Computed values

Formula, Symmetry, Functional, Volume [Å³/atom], experimental value
Mn3Co20B6, "Fm-3m, no. 225", r2SCAN meta-GGA, 9.8, -
Ca2ScO3, "Immm, no. 71", vdW-DF-cx, 12.4, -
KDyO2, R-3m, r2SCAN meta-GGA, 16.0, -
Cr2TiS4, "C2/m, no. 12", r2SCAN meta-GGA, 17.5, -
SrCu2O4, "I4_1/amd, no. 141", r2SCAN+U, 14.1, -
Pd3Bi2, "Cmcm, no. 63", r2SCAN meta-GGA, 20.9, -
YIr3B2, P6/mmm, r2SCAN meta-GGA, 13.4, YIr3B2 (C2/m): volume 13.18 Å³/atom (diffraction)
Pd5Ag2Sb, "I4/mmm, no. 139", r2SCAN meta-GGA, 16.1, -